Computed values

## BaLaScO₄ in I4mm
r2SCAN meta-GGA results
volume per atom: 15.3 Å^3/atom

## KAgH₂ in I-42d
r2SCAN meta-GGA results
volume per atom: 15.9 Å^3/atom

## Ni₂RhCu₂ in C2/m
r2SCAN meta-GGA results
volume per atom: 11.6 Å^3/atom

## SrRh₅As₂ in Immm
r2SCAN meta-GGA results
volume per atom: 16.8 Å^3/atom

## Sr₈Ag₂N in C2/m
r²SCAN+rVV10 results
volume per atom: 39.8 Å^3/atom

## RbAuPaSe3 in Cmcm
r²SCAN+rVV10 results
volume per atom: 28.4 Å^3/atom

## Y₂Pd₄GaSi₃ in P-4m2
r2SCAN meta-GGA results
volume per atom: 17.4 Å^3/atom

## ScGaAl in Immm
r2SCAN meta-GGA results
volume per atom: 17.8 Å^3/atom

## C₁₇H₁₂Cl₂N₂O₂Pb in P-1
r²SCAN+rVV10 results
volume per atom: 11.5 Å^3/atom

## C15H10KNO5 in P21
r²SCAN+rVV10 results
volume per atom: 9.6 Å^3/atom

## Ba₅InBr₅ in C2/m
r²SCAN+rVV10 results
volume per atom: 42.1 Å^3/atom

## Fr₃BeCl₅ in I4/mcm
r²SCAN+rVV10 results
volume per atom: 33.3 Å^3/atom

## Ni3Sn2As2 in R-3m
r2SCAN meta-GGA results
volume per atom: 16.4 Å^3/atom

## BaTiV₂O₈ in P-3m1
r2SCAN meta-GGA results
volume per atom: 15.6 Å^3/atom

## Mg₁₄NiAlO₁₆ in Pmmm
r²SCAN+U results
volume per atom: 9.3 Å^3/atom

## TiMoB3 in Cmcm
r2SCAN meta-GGA results
volume per atom: 9.2 Å^3/atom

## CsNpVI₆ in P312
r²SCAN+U+rVV10 results
volume per atom: 48.5 Å^3/atom

## Y₂ScInO in P4/mmm
r2SCAN meta-GGA results
volume per atom: 20.4 Å^3/atom

## TbZrSb in I4/mmm
r²SCAN+rVV10 results
volume per atom: 25.1 Å^3/atom

## LiScPaSe₄ in Imma
r²SCAN+rVV10 results
volume per atom: 26.6 Å^3/atom

## BiMgCrO₅ in P2₁/c
r²SCAN+U results
volume per atom: 13.8 Å^3/atom

## C₈H₆N₂O₂ in P-1
r²SCAN+rVV10 results
volume per atom: 9.6 Å^3/atom
experiment: volume 10.51 Å³/atom (293 K, diffraction)

## CeFe₂Ge₂ in I4/mmm
r2SCAN meta-GGA results
volume per atom: 17.6 Å^3/atom

## ScCoRu in Imma
r2SCAN meta-GGA results
volume per atom: 15.1 Å^3/atom